Computed values

## K2MgCrF6 (space group I4/mmm)
r2SCAN+U results
magnetic polarization J: 0.34 T

## Rb2VBr2Cl4 (space group I4/mmm)
r2SCAN+U+rVV10 results
magnetic polarization J: 0.047 T

## BaMo2(PO4)3 (space group R-3c)
r2SCAN+U results
magnetic polarization J: 0.23 T
degree of spin polarisation at the Fermi energy: 100 %

## Chevrel phase YbMo6Se8
r²SCAN results
magnetic polarization J: 0.016 T
degree of spin polarisation at the Fermi energy: -35 %

## Ni2RhCu (space group Pmmm)
r²SCAN results
magnetic polarization J: 0.57 T
degree of spin polarisation at the Fermi energy: -61 %

## NaBaEuSi3O9 (space group P212121)
r²SCAN results
magnetic polarization J: 0.34 T

## Rb3LiMn2Br9 (space group P-3m1)
r2SCAN+U+rVV10 results
magnetic polarization J: 0.24 T
degree of spin polarisation at the Fermi energy: 100 %

## CuNi2Fe3(PO4)6 (space group R3)
r2SCAN+U results
magnetic polarization J: 0.41 T
degree of spin polarisation at the Fermi energy: 75 %

## NaCeTi2O6 (space group R32)
r2SCAN+U results
magnetic polarization J: 0.10 T

## NaLiMoBr6 (space group P-31c)
r2SCAN+U+rVV10 results
magnetic polarization J: 0.095 T

## Rb2AgPuCl6 (space group I4/m)
r2SCAN+U results
magnetic polarization J: 0.19 T

## Ba2Ni3Fe8Sb2O22 (space group C2/m)
r2SCAN+U results
magnetic polarization J: 0.48 T

## CoNi4Cu (space group P4/mmm)
r²SCAN results
magnetic polarization J: 0.80 T
degree of spin polarisation at the Fermi energy: -74 %

## CuV2Se4 (space group Pm)
r²SCAN results
magnetic polarization J: 0.26 T
degree of spin polarisation at the Fermi energy: 73 %

## Fe4Co (space group Fmmm)
r²SCAN results
magnetic polarization J: 2.51 T
degree of spin polarisation at the Fermi energy: -46 %

## Li4CoSiO6 (space group C2)
r2SCAN+U results
magnetic polarization J: 0.13 T

## Ti4Pd2N (space group Fd-3m)
r²SCAN results
magnetic polarization J: 0.14 T
degree of spin polarisation at the Fermi energy: 27 %

## RbCuCrTeSeS (space group P21/m)
r²SCAN results
magnetic polarization J: 0.20 T
degree of spin polarisation at the Fermi energy: 38 %

## Cs2Pa3UO12 (space group R-3m)
r²SCAN results
magnetic polarization J: 0.031 T
degree of spin polarisation at the Fermi energy: -71 %

## YMnAl4 (space group Pmma)
r²SCAN results
magnetic polarization J: 0.19 T
degree of spin polarisation at the Fermi energy: -68 %

## CsBa(O2)2 (space group I41/amd)
r²SCAN results
magnetic polarization J: 0.096 T
degree of spin polarisation at the Fermi energy: -100 %

## TlCuUS3 (space group Cmcm)
r²SCAN results
magnetic polarization J: 0.16 T

## Y2Te (space group Pnma)
r2SCAN+rVV10 results
magnetic polarization J: 0.070 T
degree of spin polarisation at the Fermi energy: 6 %

## Fe2Pd6Ge (space group Fmmm)
r²SCAN results
magnetic polarization J: 0.70 T
degree of spin polarisation at the Fermi energy: -33 %

## TlBaMoF6 (space group P-31c)
r2SCAN+U results
magnetic polarization J: 0.22 T

## NiTi4S8 (space group R-3m)
r²SCAN results
magnetic polarization J: 0.016 T
degree of spin polarisation at the Fermi energy: -49 %

## Ba2CaFeO6 (space group Fm-3m)
r2SCAN+U results
magnetic polarization J: 0.33 T
degree of spin polarisation at the Fermi energy: -100 %

## Zr3Ni8Al (space group R3m)
r²SCAN results
magnetic polarization J: 0.038 T
degree of spin polarisation at the Fermi energy: 3 %

## USbTe (space group P4/nmm)
r2SCAN+rVV10 results
magnetic polarization J: 0.37 T
degree of spin polarisation at the Fermi energy: 76 %
measured: saturation moment per atom = 0.6433 μB (2 K, vibrating-sample magnetometry)

## K2RhPu3O12 (space group P1)
r2SCAN+U results
magnetic polarization J: 0.19 T

## KAmNb6Cl18 (space group R3)
r2SCAN+rVV10 results
magnetic polarization J: 0.12 T
degree of spin polarisation at the Fermi energy: 80 %

## Ni2Mn3Sb(PO4)6 (space group P1)
r2SCAN+U results
magnetic polarization J: 0.11 T